Computed values

[PBEsol] MoW3Pt8 (space group Immm): volume per atom = 15.1 Å^3/atom
[vdW-DF-C09] NaBH4 (space group P42/nmc), (001) surface, 11.6 Å film: CBM depth below vacuum = 0.58 eV
[r2SCAN] eta-carbide-type Ti4Cu2O, Li_Cu center, 1 out of 8: DOS within ~0.4 eV of EF = 0.652 states/eV per atom, near-EF spin polarization = -16.49 %, total spin magnetic moment of the cell = 7.079 μB, largest atomic spin magnetic moment = 0.468 μB
[HISS] (0001) rhombohedral Ta3Mo4 surface (space group R-3m, #166), 13.0 Å thin film: work function Φ = 3.95 eV
[PBEsol] CrMnRh6 (space group P4/mmm), V substituting for Cr, 1 in 4: lattice constant a = 5.295 Å, c lattice constant = 3.742 Å, average nearest-neighbor distance at the 12-coordinate dopant site = 2.644 Å, ΔV_atom/V_atom = 0.244 %
[PBEsol] skutterudite YRu4P12, Sb_P center, 1 out of 24: substitution energy = 1.38 eV
[r2SCAN] cubic Laves phase NbCr2, Ta_Cr center, 1 out of 16: substitution energy = 0.09 eV
[r2SCAN] (10-10) hexagonal NbMoSi surface (space group P-62m, #189), 6.0 Å thin film: specific surface energy = 2.84 J/m2
[r2SCAN] monoclinic ordered In0.4Al0.6P (space group C2, #5): volume per atom = 22.4 Å^3/atom
[r2SCAN+D3(BJ)] monoclinic HfMoO5 (space group C2/c, #15): volume per atom = 15.5 Å^3/atom
[PBEsol] (10-10) hexagonal CaPt2In surface (space group P6_3/mmc, #194), 3.9 Å thin film (remark: doubtful): DOS within ~0.2 eV of EF = 0.606 states/eV per atom
[AM05] Na2AcBiSe4 (space group P2/m): calculated largest gap near EF = 1.461 eV, calculated E_LUMO − E_HOMO = 1.461 eV
[rev-vdW-DF2] monoclinic HfSn2PtSe8 (space group Cm, #8), nanosheet, thickness 1 layer: cleavage energy Ecl = 0.32 J/m2
[SevenNet-l3i5 (machine-learned potential)] tetragonal WRhNi6 (space group I4/mmm, #139): incompressibility = 239 GPa
[PBEsol+D3] (001) orthorhombic Al2GeO5 surface (space group Cmcm, #63), 4.7 Å thin film: IP = 5.65 eV
[BLYP] ferroelectric LiNbO3 (space group R3c): calculated largest gap near EF = 3.607 eV, calculated E_LUMO − E_HOMO = 3.607 eV; vs measured: optical gap = 3.95 eV (taking the gap as indirect, at an unstated temperature, by optical absorption, on a near-stoichiometric single crystal)